DFT results

When HgPbSSe (space group #186) is calculated with rev-vdW-DF2, the density is 7.444 g/cm3, the average nearest-neighbor distance ⟨d_NN⟩ is 2.697 Å, the unit cell dimension a is 4.150 Å, the unit cell dimension c is 15.52 Å and the avg. NN distance at the Hg site (4 neighbors) is 2.632 Å.
When ReMoSe4 (space group #187) is calculated with rev-vdW-DF2, the density is 8.008 g/cm3, the average nearest-neighbor distance ⟨d_NN⟩ is 2.537 Å, the unit cell dimension a is 3.318 Å, the unit cell dimension c is 13.01 Å and the avg. NN distance at the Se site (3 neighbors) is 2.537 Å.
When HgCr2S4 (space group Fd-3m) (-1% uniaxial strain along [001]) is calculated with PBEsol, the density is 5.485 g/cm3, the average nearest-neighbor distance ⟨d_NN⟩ is 2.394 Å, the distance from chromium to the closest atom in its first coordination shell is 2.378 Å, the longest Cr–neighbour distance in the first coordination sphere is 2.384 Å and the ⟨ε_⊥⟩ is 0.387 %. Experiment gives unstrained HgCr2S4 (spinel, Fd-3m) a density of 5.32 g/cm³.
We ran PBEsol on AgCuTl2S4 (space group I-4) and found that its density is 6.314 g/cm3, its average nearest-neighbor distance ⟨d_NN⟩ is 2.372 Å, its unit cell dimension a is 5.682 Å, its unit cell dimension c is 11.54 Å and its avg. NN distance at the Tl site (4 neighbors) is 2.580 Å.
We ran PBE+D3(BJ) on CdCu2GeO4 (space group #164) and found that its density is 6.702 g/cm3, its average nearest-neighbor distance ⟨d_NN⟩ is 2.074 Å, its unit cell dimension a is 3.070 Å and its unit cell dimension c is 11.42 Å.
We ran PBEsol on AlNi6Pt (space group #123) and found that its density is 10.58 g/cm3, its average nearest-neighbor distance ⟨d_NN⟩ is 2.494 Å, its unit cell dimension a is 3.561 Å, its unit cell dimension c is 7.108 Å and its avg. NN distance at the Pt site (12 neighbors) is 2.537 Å.
When AlGeSiO6 (space group #3) is calculated with LDA, the density is 2.636 g/cm3, the average nearest-neighbor distance ⟨d_NN⟩ is 1.655 Å, the unit cell dimension a is 5.185 Å, the length of lattice vector b is 5.902 Å, the unit cell dimension c is 5.222 Å and the conventional unit cell angle β is 118.1 degrees.
When As2SbTe3 (space group P3m1) is calculated with PBE+D3(BJ), the density is 6.607 g/cm3, the average nearest-neighbor distance ⟨d_NN⟩ is 2.874 Å, the unit cell dimension a is 4.109 Å, the unit cell dimension c is 22.49 Å and the mean radius of the first coordination shell around the arsenic site is 2.888 Å.
We ran r2SCAN on MgNaAs (space group #129) and found that its density is 2.957 g/cm3, its average nearest-neighbor distance ⟨d_NN⟩ is 2.774 Å, its unit cell dimension a is 4.395 Å, its unit cell dimension c is 7.107 Å and its avg. NN distance at the As site (9 neighbors) is 2.982 Å. In experiments on it, a = 4.422 Å.
When NaCl-type cadmium sulphide is calculated with PBE, the density is 5.766 g/cm3, the average nearest-neighbor distance ⟨d_NN⟩ is 2.750 Å, the unit cell dimension a is 5.501 Å and the avg. NN distance at the Cd site (6 neighbors) is 2.750 Å. Measurements on it find a = 5.464 Å (powder). Measurements on CdS (hexagonal, P63mc) find a density of 4.8 g/cm³.
We ran PBE on KCsH4SO5 (space group #8) and found that its density is 2.493 g/cm3, its average nearest-neighbor distance ⟨d_NN⟩ is 1.493 Å, its unit cell dimension a is 13.69 Å, its length of lattice vector b is 6.044 Å, its unit cell dimension c is 4.729 Å and its conventional unit cell angle β is 101.2 degrees.
We ran PBE on ZrAu2CaSe4 (space group #119) and found that its density is 7.050 g/cm3, its average nearest-neighbor distance ⟨d_NN⟩ is 2.737 Å, its unit cell dimension a is 5.455 Å, its unit cell dimension c is 13.31 Å and its avg. NN distance at the Ca site (5 neighbors) is 2.880 Å.